{"compound": "Al₃NP₂", "space_group": "#44", "method": "DFT-PBEsol", "frequency of the lowest Γ-point optical mode (negative values denote imaginary frequencies) [cm^-1]": 134.7, "κl,avg (300 K) [W/m·K]": 41.82, "isotropic average of the lattice thermal conductivity tensor at 300 K in the absence of isotopic disorder [W/m·K]": 41.83}
{"compound": "Li₂O", "space_group": "#225", "method": "GW (G0W0 from LDA)", "calculated direct gap Eg,dir [eV]": 8.209}
{"compound": "YPd2In", "space_group": "Fm-3m", "method": "DFT-PBEsol", "cell volume per atom [Å³ per atom]": 18.7}
{"compound": "PtS", "space_group": "#131", "system": "-1.5% uniaxial strain along [001]", "experiment": "unstrained PtS (P42/mmc): optical gap = 0.8 eV (300 K, direct)", "method": "GW (G0W0 from PBEsol)", "calculated direct gap Eg,dir [eV]": 1.353}
{"compound": "rock-salt CaSe", "space_group": "Fm-3m", "system": "-3% biaxial strain in the (001) plane, other dimensions held", "method": "TASK", "hole conductivity effective mass (directional harmonic mean) [m₀]": 0.446}
{"compound": "CaGaHSi", "space_group": "#156", "system": "-1.5% biaxial strain in the (0001) plane", "method": "DFT-PBEsol", "VRH shear modulus G [GPa]": 47.62, "isotropic Young's modulus in the Voigt–Reuss–Hill (VRH) scheme [GPa]": 115.1, "c11 [GPa]": 180.6, "c12 [GPa]": 55.30, "c13 [GPa]": 27.81, "c33 [GPa]": 74.62}
{"compound": "rock-salt SrSe", "space_group": "Fm-3m", "system": "+1.5% biaxial strain in the (001) plane", "experiment": "unstrained SrSe (Fm-3m): volume = 30.23 Å³/atom (diffraction)", "method": "PET-OMat-S (machine-learned potential)", "cell volume per atom [Å³ per atom]": 32.1}
{"compound": "cubic perovskite CsHgF3", "space_group": "Pm-3m", "experiment": "volume = 19.09 Å³/atom (diffraction)", "method": "revPBE", "cell volume per atom [Å³ per atom]": 21.5}
{"compound": "AlN₃ScY", "space_group": "#156", "method": "LDA (VWN)", "remark": "doubtful: the gap is so narrow that the bands may be inverted", "hole conductivity effective mass (directional harmonic mean) [m₀]": 0.429}
{"compound": "Nb₂TaTi", "space_group": "#225", "method": "DFT-PBEsol", "E_form [eV per atom]": 0.04}
{"compound": "KSbZn", "space_group": "#187", "system": "+4.5% biaxial strain in the (0001) plane", "method": "DFT-PBEsol", "cell parameter a [Å]": 4.690, "lattice constant c [Å]": 5.239, "crystallographic density Dx [g/cm3]": 3.765, "average nearest-neighbour interatomic distance [Å]": 3.061, "shortest bond length from Sb to its first coordination sphere [Å]": 2.708, "longest Sb–X distance (X = first-shell neighbor) [Å]": 2.708}
{"compound": "InB3P4", "space_group": "P-4m2", "method": "PET-OMAD-S (machine-learned potential)", "bulk elastic modulus [GPa]": 126}
{"compound": "tetragonal C₂Y", "system": "-2% uniaxial strain along [001]", "experiment": "unstrained C2Y (I4/mmm): volume = 13.95 Å³/atom (diffraction)", "method": "DFT-PBE", "cell volume per atom [Å³ per atom]": 13.8}
{"compound": "SrSi", "space_group": "Cmcm", "system": "on the lattice of BaSi", "method": "DFT-PBEsol", "electrical resistivity at 300 K [μΩ-cm]": 48.4}
{"compound": "antiperovskite AuK₃O", "system": "-1.5% biaxial strain in the (001) plane", "method": "PBEsol+D3", "remark": "doubtful", "hole conductivity effective mass (directional harmonic mean) [m₀]": 1.742}
{"compound": "Al₂Ge₂La", "space_group": "#164", "experiment": "volume = 22.43 Å³/atom (diffraction)", "method": "AM05", "cell volume per atom [Å³ per atom]": 22.0}